Calculated properties

Crystal	Space group	Functional	Calculated band gap [eV]	lab value
LiBaVO4	P63	HSE	5.55	-
orthorhombic Cd2TeS	Pna21, #33	HSEsol	1.76	-
VBr3	P63/mcm	r2SCAN+U	1.39	-
Ti7Fe9Si2	R-3m	GGA-PBE	0.00	-
rock-salt LiF	-	HSE	11.52	band gap 13.7 eV (rock salt, mostly low-temperature values)
rhombohedral TlO	R-3m, #166	HSE	0.46	-
tetragonal RbV2OSe2	P4/mmm, #123	HSE	0.00	-
Cu2OCl2	Fddd	HSE	3.18	-
tetragonal CsNbN2	P41212, #92	GGA-PBE	1.63	-
monoclinic Li4AgSbS4	P21/m, #11	HSE	0.70	-
tetragonal BaZnBi2	I4/mmm, #139	r²SCAN	0.00	band gap 0 eV (a metal, no gap)
Na2PdTe	P-3m1	HSE	0.84	-
AlP3O9	C2/c	DD-r2SCANH	10.42	-
monoclinic Li3BiO4	P2/c, #13	GGA-PBE	1.51	-
orthorhombic Na2GeO3	Cmc21, #36	HSE	4.90	-
monoclinic KSi2N3	C2/c, #15	HSE	5.18	-